Calculated properties

HSE06 gives BeK2S4Si (Fddd) a calculated min. direct gap of 4.74 eV.
HSE06 gives S3SeSn2 (R-3m) a calculated min. direct gap of 1.53 eV.
HSE06 gives Ba5O2Sb2 (P4/mmm) a calculated min. direct gap of 0.88 eV.
HSE06 predicts that Mg2P4SiSn (Pc) has a calculated min. direct gap of 2.55 eV and a calculated Eg^SOC of 2.28 eV.
HSE06 predicts that actinium oxide (P42/nmc) has a calculated min. direct gap of 3.91 eV, a calculated density of 8.20 g/cm^3 and an energy above the convex hull of competing phases of 36 meV per atom. Experiment gives Ac2O3 (hexagonal, P-3m1) a density of 9.19 g/cm³ (293 K).
HSE06 predicts that CaLaScHfO6 (Pc) has a calculated min. direct gap of 5.90 eV.
HSE06 gives anti-Ruddlesden–Popper Ca4As2O (I4/mmm) a calculated min. direct gap of 2.20 eV and a calculated Eg^SOC of 1.84 eV.
HSE06 predicts that K2PdC2 (P-3m1) has a calculated min. direct gap of 2.29 eV and a calculated Eg^SOC of 2.19 eV. Experiment gives it a smallest direct gap of 2.55 eV (powder, diffuse reflectance) and an optical gap of 2.55 eV (at the absorption edge's inflection point, at an unstated temperature, by diffuse reflectance, on a powder).